DFT results

With r²SCAN, we obtain for Sr2Co2In (Immm) (spins alternating (001) planes) a cell volume per atom of 25.3 Å^3/atom.
With r²SCAN, we obtain for PbNb6S16 (Amm2) (at 1 GPa) a cell volume per atom of 22.6 Å^3/atom.
Calculations on Al2SnSe (No. 122) with TM yield a cell volume per atom of 26.3 Å^3/atom.
Calculations on Sr2TeBr2 (R-3m) with r2SCAN+D3(BJ) yield a cell volume per atom of 37.0 Å^3/atom.
With HSE, we obtain for InGa2 (No. 139) (remark: doubtful: the k-mesh, or the interpolation on it, may be too coarse) a cell volume per atom of 21.4 Å^3/atom.
As measured, Fe3O4 (Fd-3m) has a volume of 10.57 Å³/atom (diffraction). With r²SCAN, we obtain for inverse spinel Fe3O4 a cell volume per atom of 10.4 Å^3/atom.
With GGA-PBEsol, we obtain for Ca2ZnSb2 (No. 12) (+2% (010) biaxial strain) a cell volume per atom of 27.0 Å^3/atom.
With GGA-PBEsol, we obtain for B4BiAsSb2 (No. 38) (-1.6% (001) biaxial strain) a cell volume per atom of 16.9 Å^3/atom.
Calculations on Nb3MoAl4 (No. 2) with GGA-PBEsol yield a cell volume per atom of 16.5 Å^3/atom.
When unstrained CsPbI3 (Pnma) is measured, the volume is 47.46 Å³/atom (295 K, diffraction). Calculations on CsPbI3 (No. 63) (-0.8% (001) biaxial strain) with GGA-PBEsol yield a cell volume per atom of 43.9 Å^3/atom.
With r2SCAN+D4, we obtain for AsSeBr (No. 186) a cell volume per atom of 26.0 Å^3/atom.
Calculations on Cu2Al3 (No. 164) (uniaxial strain ε = +2.4% along [1-100]) with r²SCAN yield a cell volume per atom of 14.7 Å^3/atom.
Calculations on Pb4MnSe2Te3 (No. 107) (-2.4% (001) biaxial strain) with r²SCAN (remark: not the ground state) yield a cell volume per atom of 29.7 Å^3/atom.
As measured, C10H6Te2 (P-1) has a volume of 13.11 Å³/atom (298 K, diffraction). With r2SCAN+D3(BJ), we obtain for C10H6Te2 (P-1) a cell volume per atom of 12.6 Å^3/atom.
Calculations on LiAg6Al (No. 123) with GGA-PBEsol yield a cell volume per atom of 16.1 Å^3/atom.
With GGA-PBEsol, we obtain for Cd2ZnHgTe4 (No. 25) a cell volume per atom of 32.5 Å^3/atom.
Calculations on Ga2PAs (No. 8) with LDA yield a cell volume per atom of 20.9 Å^3/atom.
With GGA-PBEsol, we obtain for Ca3Ga3Si2SbO14 (P321) a cell volume per atom of 12.3 Å^3/atom.
As measured, C2N2S (Pbca) has a volume of 18.88 Å³/atom (diffraction). With rVV10, we obtain for C2N2S (Cmce) a cell volume per atom of 19.2 Å^3/atom.
With r²SCAN, we obtain for Ba2AuCuAs2 (No. 187) a cell volume per atom of 26.5 Å^3/atom.
With GGA-PBEsol, we obtain for ScAl2SiNO (R-3m) a cell volume per atom of 13.4 Å^3/atom.
In experiments on MoCo3 (P63/mmc), the volume is 11.69 Å³/atom (diffraction). Calculations on MoCo3 (P4/mmm) with r²SCAN (remark: doubtful) yield a cell volume per atom of 12.0 Å^3/atom.
As measured, TaRu (P4/mmm) has a volume of 15.37 Å³/atom (diffraction). With TM, we obtain for beta′-TaRu a cell volume per atom of 15.7 Å^3/atom.
With GGA-PBEsol, we obtain for WCr10 (No. 12) a cell volume per atom of 11.6 Å^3/atom.
Calculations on Co9ZnGa2 (No. 123) (P = 8 GPa) with GGA-PBEsol yield a cell volume per atom of 10.6 Å^3/atom.
Calculations on Sc3Au2Ag (No. 123) with GGA-PBEsol yield a cell volume per atom of 19.1 Å^3/atom.
Calculations on Sr2ZrPd3Sb4 (No. 115) with optPBE-vdW yield a cell volume per atom of 25.3 Å^3/atom.
Calculations on HfPd2In (No. 123) (-0.8% (001) biaxial strain) with MS-B86bl yield a cell volume per atom of 17.9 Å^3/atom.
With PET-OMat-S (machine-learned potential), we obtain for Al7PSb6 (No. 119) a cell volume per atom of 28.7 Å^3/atom.
Calculations on Mn6ZnSnN2 (P4/mmm) (+2% uniaxial strain along [100]) with PET-OMat-S (machine-learned potential) yield a cell volume per atom of 11.8 Å^3/atom.
With GGA-PBEsol, we obtain for ZnSnBi2 (No. 122) a cell volume per atom of 34.1 Å^3/atom.
With PET-OMAD-S (machine-learned potential), we obtain for Pt5InAl4 (No. 123) a cell volume per atom of 15.0 Å^3/atom.